[rSCAN] Na2LiGa3S3Se3 in P31m: theoretical energy band gap = 1.3 eV
[HSE06] GeSi3 in R3m, (0001) biaxial strain ε = +1.5% (a {111} plane of the underlying cubic structure): theoretical max. energy gap near EF = 1.134 eV, theoretical E_gap (HOMO-LUMO) = 1.134 eV
[SevenNet-l3i5 (machine-learned potential)] L12 PtAu3, (111) surface, film thickness 7.0 Å: specific surface energy = 1.0 J m⁻²
[PBEsol] In2AlGa3N6 in P1: conduction-band effective mass = 0.15 mₑ
[AM05] pyrite-type PtBi2 in Pa-3: near-Fermi-level density of states (DOS, window half-width ≈ 0.4 eV) = 0.360 states/eV per atom
[PET-OMat-S (machine-learned potential)] PtNiGeSi in Pmn21: heat of formation = -0.4 eV atom⁻¹
[SevenNet-l3i5 (machine-learned potential)] MgBeO2 in P3m1, (11-20) surface, film thickness 4.5 Å: specific surface energy = 0.8 J m⁻²
[r2SCAN] cubic aluminum nitride in F-43m, (110) surface, film thickness 9.3 Å: specific surface energy = 2.5 J m⁻²
[non-SCC DFTB (tight binding)] stishovite (silicon dioxide) in P4_2/mnm, (001) surface, film thickness 5.4 Å: specific surface energy = 0.4 J m⁻² [expt.: SiO2 (amorphous): mean surface energy = 0.26 J/m² (296 K, total surface energy (enthalpy), heat of solution)]
[SevenNet-l3i5 (machine-learned potential)] AgCl in P63mc: atomic volume = 28 Å^3/atom [expt.: AgCl (Fm-3m): volume = 21.33 Å³/atom (diffraction)]
[r²SCAN+rVV10] Sb2SeTe2 in R3m, sheet, 2 layers (remark: doubtful): valence band maximum below the vacuum level = 4.5 eV
[PET-OMat-S (machine-learned potential)] PtNiZn2 in Pmmm (remark: without LO-TO splitting): ω_max(Γ) = 220 cm^-1
[RPBE] zirconium silicon telluride in P4/nmm: theoretical E_gap (HOMO-LUMO) = 0.022 eV
[r²SCAN+D3(BJ)] HgMg3S2Se2 in P3m1, (11-20) surface, film thickness 4.1 Å: electron affinity χ = 3.3 eV
[PBE] PdNi in R-3m, (11-20) surface, film thickness 5.3 Å: work function φ = 4.7 eV
[PBE] CrTiHfN3 in Imm2, neutral vacant Cr site (Va_Cr), 30 atoms/cell: mean outward displacement of first-shell atoms from the defect site = 0.111 Å, maximum displacement of a host atom from its unrelaxed position = 0.144 Å
[PBEsol] CSi3 in R3m, (11-20) surface, film thickness 10.0 Å: near-Fermi-level density of states (DOS, window half-width ≈ 0.2 eV) = 0.305 states/eV per atom
[rev-vdW-DF2] delafossite PtCoO2 (remark: doubtful): near-Fermi-level density of states (DOS, window half-width ≈ 0.2 eV) = 0.177 states/eV per atom, average band velocity magnitude at EF = 5.982 10⁵ m/s
[r2SCAN] In3P2As in Imm2, neutral As antisite on the P site (As_P), 30-atom host supercell, chemical potentials taken from the elemental phases (remark: doubtful: it includes the strain energy of another functional's geometry): defect formation enthalpy ΔHf = 0.0 eV
[PBEsol] CoRuCu2Al8 in I4/mmm: crystal density = 4.399 g/cc, avg. NN distance rNN = 2.462 Å, unit cell dimension a = 5.948 Å, c lattice constant = 10.73 Å, average distance from Ru to its 10 nearest neighbors = 2.542 Å, average distance from Co to its 10 nearest neighbors = 2.496 Å
[r2SCAN] hafnium ditelluride in P-3m1, two-dimensional (2D) nanosheet, thickness 1 layer: work function φ = 4.8 eV
[MEAM (force field)] CoNi in R-3m, (10-10) surface, film thickness 4.2 Å: specific surface energy = 2.0 J m⁻²
[r²SCAN+rVV10] Nb2Te3S, two-dimensional (2D) nanosheet: work function φ = 5.3 eV
[PBEsol] Ti3NbN4 in P4/mmm, (110) surface, 8.6 Å film: near-Fermi-level density of states (DOS, window half-width ≈ 0.2 eV) = 0.448 states/eV per atom